OFR2 run on CaPdAg4 [F-43m] finished: mean atomic volume = 19 Å3/atom
optB86b-vdW run on In6SbAs5 [Cm, #8] finished: N(E) within ~0.4 eV of EF = 0.088 states/eV per atom
HSE06 run on Pb2MgSnTe4 [R3m, #160], (11-20) in-plane biaxial strain of +2% finished: calculated minimum direct energy gap = 1.109 eV, E_strained − E_unstrained = 3.993 meV/atom, average in-plane normal stress (+ tensile, − compressive) = 0.755 GPa
SevenNet-l3i5 (machine-learned potential) run on CaRhAs [P-6m2, #187] finished: mean atomic volume = 21 Å3/atom
optPBE-vdW run on 1T-palladium diselenide, under an applied pressure of 1 GPa finished: mean atomic volume = 21 Å3/atom [observed: PdSe2 (Pbca) at ambient pressure: volume = 21.20 Å³/atom (diffraction)]
r2SCAN run on ScSbO3 [C2/m, #12] finished: formation energy per atom = -2.5 eV per atom
PBEsol run on tetragonal hafnium oxide finished: Tr(κL)/3 at room temperature = 4.045 W/(m K), lattice thermal conductivity perpendicular to the c axis at room temperature = 4.342 W/(m K), lattice thermal conductivity κL along c at room temperature = 3.451 W/(m K), isotopically pure lattice thermal conductivity κ_pure at room temperature, averaged over x, y and z = 4.048 W/(m K) [observed: HfO2 (monoclinic, P21/c): thermal conductivity = 1.67 W/(m K) (311 K); HfO2 (phase not stated): thermal conductivity = 1.14 W/(m K) (298 to 698 K), thermal conductivity = 1.1 W/(m K) (298 K)]
MACE-MPA-0 (machine-learned potential) run on Cs3Li2I5 [Imm2, #44] finished: mean atomic volume = 44 Å3/atom
HISS run on TiMoSSe3 [P3m1] (remark: doubtful) finished: calculated minimum direct energy gap = 1.308 eV
HSE06 run on TiSiC2 [P3m1] finished: calculated minimum direct energy gap = 1.745 eV
WC run on Hf2CSn MAX phase finished: N(E) within ~0.2 eV of EF = 0.380 states/eV per atom
B1WC run on Ba2LaTaO6 [R-3, #148] finished: calculated minimum direct energy gap = 5.127 eV
GFN1-xTB (tight binding) run on hexagonal diamond Si [P63/mmc], +3% biaxial strain in the (10-10) plane finished: mean atomic volume = 23 Å3/atom [observed: unstrained Si (Fd-3m): volume = 20.02 Å³/atom (298 K, diffraction)]
PET-OMAD-S (machine-learned potential) run on KNa2Au3SbAs [R3m, #160] finished: shear modulus (VRH average) = 12.64 GPa, polycrystalline Young's modulus (Hill) = 33.38 GPa, ω_max(Γ) of the simulation cell = 221.4 cm-1, mixing energy relative to KNa2Au3As2 and KNa2Au3Sb2 in the R-3m structure = 3.281 meV/atom, Voigt-Reuss-Hill Poisson ratio ν_VRH = 0.320, longitudinal sound speed in the polycrystalline material = 2.547 km s⁻¹
rVV10 run on AuYTe2 [R3m, #160] finished: N(E) within ~0.2 eV of EF = 0.537 states/eV per atom, average Fermi velocity = 1.600 10⁵ m/s
r2SCAN run on EuMgZnAl [F-43m, #216], under an applied pressure of 1.5 GPa finished: magnetic moment per atom = 1.7 Bohr magnetons per atom